Calculated properties

At the r2SCAN+U level, Co₅Ca₆O₁₅ [C2] shows an effective electron mass at 4° to the [101̄] direction of 22 m_0, an effective mass of electrons along the crystallographic b axis of 37 m_0 and an effective electron mass at 26° to the [101] direction of 48 m_0.
At the r2SCAN level, MnZr₃ [P4/mmm] shows a CIELAB lightness L* of 79, a CIELAB a* of 4, a b* of 1 and a C* value in CIELAB color space of 4.
According to r2SCAN, Bi₂SnRh₇Te₂ [C2/m] has a plasma frequency ωp of 3.82 eV, an rms band velocity at the Fermi level of 4.59 ×10⁵ m/s, an interconnect figure of merit ρλ of 16.9 ×10⁻¹⁶ Ω m², a minimum plasma frequency of 1.44 eV, a highest plasma frequency ωp in any direction of 4.57 eV and a resistivity–mean free path product along the best axis of 11.5 ×10⁻¹⁶ Ω m².
According to r2SCAN+rVV10, C₆H₁₆Cl₂N₂ [P2₁/c] has a V/N of 9.1 A^3/atom. Experimentally, it has a volume of 9.43 Å³/atom (293 K, diffraction).
At the r2SCAN level, NiSr₂B₁₀ [Pbam] shows a R(450 nm) of 39 %, a R(550 nm) of 47 %, a R(633 nm) of 46 % and a R(650 nm) of 46 %.
At the r2SCAN level, SrReH9 [P63/mmc] shows a splitting of the top two valence bands of 0.00 eV.
At the r2SCAN+rVV10 level, PtSO4 [I222] shows an electron m* (∥ c) of 1.0 m_0, an electron effective mass me* along the a direction of 1.1 m_0 and an effective mass of electrons along the crystallographic b axis of 50 m_0.
At the r2SCAN with spin–orbit coupling level, La2Th2O7 [P-4m2] shows a spin splitting of the valence band of 30 meV, a spin-splitting parameter α of the valence band of 0.07 eV Å and a conduction band spin-splitting energy of 0.00 meV.
At the r2SCAN level, SnNi₆Co [P6̄m2] shows a worst-axis resistivity scaling figure of merit ρ0 × λ of 12.4 ×10⁻¹⁶ Ω m² and a current spin polarisation P of 73 %.
According to r2SCAN, Y2Pt4Ge3Sb [P-4m2] has a CIELAB lightness L* of 75, a CIELAB a* of -2, a b* of 9 and a C* value in CIELAB color space of 9.
According to r2SCAN+rVV10, Tl₅K₃Br₈ [R3̄m] has an electron DOS effective mass of 1.0 m_0, a CB effective density of states at room temperature of 2.7e+19 cm⁻³, a splitting between the lowest and second-lowest conduction bands of 0.00 eV, a hole effective mass mp* of 0.42 m_0, a hole DOS effective mass of 0.40 m_0 and a valence-band effective DOS at room temperature of 6.3e+18 cm⁻³.
According to r2SCAN+rVV10, CdK₂Cl₃F [Immm] has a splitting of the top two valence bands of 0.08 eV.